Calculated properties

crystal; space group; system; measured; theory; remark; result
ordered Ba2Mo0.5W0.5CrO6; I4/mmm; -; -; DFT-LDA; not the ground state; formation energy -2.86 eV per atom
PtHfS4; P2/m; -; -; MS2; doubtful: it includes the strain energy of another functional's geometry; formation energy -0.92 eV per atom
Zr2HfN3; P2/m; -; -; r²SCAN; -; formation energy -1.93 eV per atom
gray As; -; -; -; PBE+D3(BJ); -; lowest optical phonon at the zone centre (negative if imaginary) 165.2 cm⁻¹
ScLaO3; P3m1; at 16 GPa; ScLaO3 (Pnma) at ambient pressure: volume 13.31 Å³/atom (diffraction); r²SCAN; -; volume 12.6 Å³ per atom
SnSeS; P1; +1% biaxial strain in the (001) plane; -; PBE+D3(BJ); -; "longest distance from Se to its first shell of neighbours 2.747 Å; strain normal to the (001) plane -1.093 %"
GaSc2N3; P-3m1; -2.4% uniaxial strain along [11-20]; -; GGA-PBEsol; -; calculated smallest direct gap 1.732 eV
Si5C7; Cm; +1% biaxial strain in the (010) plane; -; GFN1-xTB (tight binding); -; density of states within about 0.4 eV of the Fermi level 0.123 states/eV per atom
ordered Hf0.25Zr0.25Ti0.5W2; P3m1; +1.2% biaxial strain in the (0001) plane; -; GGA-PBEsol; -; density of states within about 0.4 eV of the Fermi level 0.585 states/eV per atom
double perovskite TiCa2SiO6; -; -; volume 10.17 Å³/atom (diffraction); GGA-PBEsol; -; volume 10.1 Å³ per atom
ScAlN2; P3m1; -2.4% uniaxial strain along [11-20]; -; PET-OMAD-S (machine-learned potential); -; volume 12.2 Å³ per atom
CdK4P2; R-3m; on the lattice of K4ZnP2; -; GGA-PBEsol; doubtful; static dielectric constant 8.1
Ta2AlLaO8; C2; -1% biaxial strain in the (100) plane; -; GGA-PBE; -; "lattice constant a 6.688 Å; lattice constant b 11.70 Å; lattice constant c 4.928 Å; density 6.827 g/cm³; mean distance to the nearest neighbour 1.932 Å; shortest distance from Ta to its first shell of neighbours 1.924 Å"
GaInZn3O6; R3m; -; GaInZn3O6 (R-3m): electron mass 0.2 m_e (Seebeck coefficient against carrier density); r²SCAN; -; electron effective mass 0.22 electron masses
ZrSrSi2; Amm2; -; -; PET-OMat-S (machine-learned potential); -; lowest optical phonon at the zone centre (negative if imaginary) 124.0 cm⁻¹
ordered Ta0.25Nb0.75N; P3m1; at 6 GPa; -; PW91; -; density of states within about 0.2 eV of the Fermi level 0.531 states/eV per atom